DFT results

| Crystal | Symmetry | System | experiment | Theory | Remark | Volume [A^3/atom] |
|---|---|---|---|---|---|---|
| C2H6Zn | No. 14 | pressurized to 1 GPa | - | r²SCAN+D3(BJ) | - | 9 |
| Mn3FeCo4 | No. 47 | - | - | MEAM (force field) | - | 11 |
| MgPb4S2Se3 | No. 160 | - | - | GGA-PBEsol | - | 33 |
| HfMnAu6 | C2/m | - | - | r²SCAN | - | 18 |
| Ge8SiC7 | No. 156 | pressurized to 1.5 GPa | - | DFT-LDA | - | 13 |
| CsBrF6 | R-3m | - | CsBrF6 (R-3): volume = 17.48 Å³/atom (diffraction) | optB88-vdW | - | 18 |
| hexagonal GeO2 | - | uniaxially strained by -2% along [0001] | unstrained GeO2 (P3121): volume = 13.54 Å³/atom (298 K, diffraction) | r²SCAN | - | 13 |
| Y2ZnIn | No. 44 | - | - | PET-MAD-S 1.6 (machine-learned potential) | - | 25 |
| Au4In | I4/m | - | - | HSE | - | 18 |
| MgCuSTe | No. 123 | pressurized to 3 GPa | - | AM05 | - | 19 |
| C6H3F5O3Se | No. 2 | pressurized to 0.5 GPa | - | rVV10 | - | 11 |
| Co2B | No. 140 | - | volume = 8.85 Å³/atom (diffraction) | MS-B86bl | - | 9 |
| InAlSe3 | No. 36 | - | - | HSE06+D3 | - | 26 |
| HgAl2O4 | P-42m | - | - | r²SCAN | - | 14 |
| α-In2Te3 | - | - | volume = 35.18 Å³/atom (diffraction) | vdW-DF-C09 | - | 35 |
| SnSi8C | No. 160 | uniaxially strained by -1.6% along [11-20] | - | GGA-PBEsol | - | 19 |
| Au4ZnCdO8 | F-43m | - | - | DFT-LDA | - | 13 |
| Ni6ZnPb | No. 187 | - | - | PET-OMat-S (machine-learned potential) | - | 13 |
| Zn3Cu3S5Se | No. 1 | - | - | SevenNet-l3i5 (machine-learned potential) | - | 20 |
| Cd3PbSe4 | Pm-3m | - | - | PET-MAD-S 1.6 (machine-learned potential) | - | 25 |
| Ti4RuFe3 | No. 139 | ε_biax = -0.75% in the (001) plane | - | r²SCAN | - | 13 |
| D03 Fe3Si | - | - | volume = 11.24 Å³/atom (diffraction) | revTPSS | - | 11 |
| Hf4AuGeC2 | No. 187 | ε_biax = +3% in the (0001) plane | - | r²SCAN | - | 17 |
| Mn2Co2Al7 | No. 12 | ε_biax = +1% in the (001) plane | - | MACE-MPA-0 (machine-learned potential) | - | 14 |
| Sc2Pd2Pb | No. 127 | ε_biax = -1.5% in the (110) plane | - | PET-OMAD-S (machine-learned potential) | - | 19 |
| SrP6 | No. 70 | pressurized to 2 GPa | - | MACE-MPA-0 (machine-learned potential) | doubtful: it relaxed to a cell whose proportions differ from the given one's by over 8% | 21 |
| La3Pd4Hg4 | No. 71 | - | - | OFR2 | - | 23 |
| Cr5Ga2C3 | No. 166 | - | - | GGA-PBEsol | - | 10 |
| Ta4Co5P5 | I-4 | at 4 GPa | - | HSE | - | 14 |
| Li2PbSn | F-43m | - | - | SevenNet-0 (machine-learned potential) | - | 24 |
| BaSi7P10 | No. 1 | ε_biax = +0.8% in the (001) plane | - | r²SCAN | - | 21 |
| C8H8BrNO2 | No. 4 | pressurized to 1 GPa | C8H8BrNO2 (P21) at ambient pressure: volume = 10.97 Å³/atom (296 K, diffraction) | r²SCAN+D3(BJ) | - | 10 |